Computed values

Ag3Zn3AlSn (space group Pm) (on the lattice of Ag3Zn3InSn) was studied in r²SCAN (remark: doubtful), where its average DOS within approximately ±0.2 eV of the Fermi level equals 0.287 states/eV per atom.

cubic Cd4Te3Se (space group Pm-3m, no. 221) was studied in GGA-PBE, where its heat of formation equals -0.40 eV per atom.

Within EAM (force field), Co2PdNi (space group R-3m) (-3% biaxial strain in the (0001) plane, other dimensions held) is found to have a strain energy of 30.44 meV per atom and a direction-averaged in-plane stress σ_ip (positive for tension) of -14.69 GPa.

Within GGA-PBEsol, trigonal GaAlPSb (space group P3m1, no. 156) (shear strain of +1.12% between the [1-100] and [0001] directions) is found to have a softest optical mode frequency at q = 0 (negative if unstable) of 47.81 cm-1.

Within PBEsol+U, trigonal MgZnSe2 (space group P3m1, no. 156) (uniaxially strained by +1% along [1-100]) is found to have a strain energy of 0.423 meV per atom and a uniaxial stress σ (positive in tension) of 0.555 GPa.

cubic Fe3GaN (space group Pm-3m, no. 221) was studied in PET-OMat-S (machine-learned potential), where its heat of formation equals -0.19 eV per atom.

hexagonal gadolinium oxide (space group P-3m1, no. 164) was studied in r²SCAN, where its net magnetization equals 2.80 μB per atom.

B20 CoSi (space group P213) (+0.5% biaxial strain in the (111) plane) was studied in PET-MAD-S 1.6 (machine-learned potential), where its softest optical mode frequency at q = 0 (negative if unstable) equals 183.7 cm-1.

Within MACE-MPA-0 (machine-learned potential), rhombohedral PtRu3 (space group R-3m, no. 166) (uniaxially strained by -4.5% along [1-100]) is found to have a strain energy of 45.80 meV per atom and a uniaxial stress σ (positive in tension) of -22.37 GPa.

tetragonal NbNi3 (space group I4/mmm, no. 139) (under 6 GPa) was studied in GGA-PBEsol, where its average DOS within approximately ±0.2 eV of the Fermi level equals 0.403 states/eV per atom and its average v_F equals 4.153 10⁵ m/s.

Within DFT-LDA, Sr2HfTiO6 (space group Amm2) (+2.4% uniaxial strain along [100]) (remark: doubtful) is found to have a m_e* of 1.66 m₀.

hexagonal WMoN2 (space group P-6m2, no. 187) was studied in vdW-DF-C09, where its average DOS within approximately ±0.4 eV of the Fermi level equals 0.456 states/eV per atom.

YGaAl2N4 (space group Pmmm) was studied in AM05 (remark: doubtful), where its hole effective mass m_h* harmonically averaged over directions equals 0.694 m₀.

As measured, NaAlSi (P4/nmm) has a volume of 21.03 Å³/atom (diffraction). Within GGA-PBEsol, tetragonal NaAlSi (space group P4/nmm, no. 129) is found to have a V/N of 20.5 Å³ per atom.

cubic HfPt5 (space group F-43m, no. 216) (under 10 GPa) was studied in rSCAN, where its average DOS within approximately ±0.2 eV of the Fermi level equals 0.476 states/eV per atom.

Within GGA-PBEsol, SrBPF10 (space group P-62m) is found to have a calculated bandgap of 7.16 eV.

In the lab, LiAlO2 (P41212) shows a volume of 10.43 Å³/atom (345 K, diffraction). hexagonal LiAlO2 (lithium aluminate) (space group P6_3/mmc, no. 194) was studied in GGA-PBE, where its V/N equals 10.0 Å³ per atom.

Within GLLB-SC, orthorhombic Mg5Cd3Se8 (space group P222, no. 16) is found to have a hole effective mass m_h* harmonically averaged over directions of 0.498 m₀.

monoclinic Si3Ge3N8 (space group Pm, no. 6) was studied in GGA-PBEsol, where its shortest N nearest-neighbour distance equals 1.724 Å and its distance from nitrogen to the furthest atom in its first coordination sphere equals 1.857 Å.

Within PET-OMat-S (machine-learned potential), Zr2GeSi3 (space group C2) is found to have a heat of formation of -0.55 eV per atom.

Within r²SCAN, monoclinic Mg2Cd2CaZnS6 (space group Cm, no. 8) is found to have an average nearest-neighbor distance at the 4-coordinate S site of 2.512 Å.

Fe2Pt3Pd3 (space group P-4m2) was studied in r²SCAN, where its average DOS within approximately ±0.2 eV of the Fermi level equals 0.666 states/eV per atom, its spin polarization ratio near the Fermi energy equals -42.25 % and its maximum atom-resolved spin moment equals 3.537 Bohr magnetons.

Within GGA-PBE, CdSnO3 (space group C2/m) (-3% biaxial strain in the (010) plane) is found to have a distance from cadmium to the furthest atom in its first coordination sphere of 2.205 Å and a strain perpendicular to the (010) plane of 2.102 %.

Within r²SCAN, a sheet of FeTe is found to have a calculated bandgap of 0.00 eV.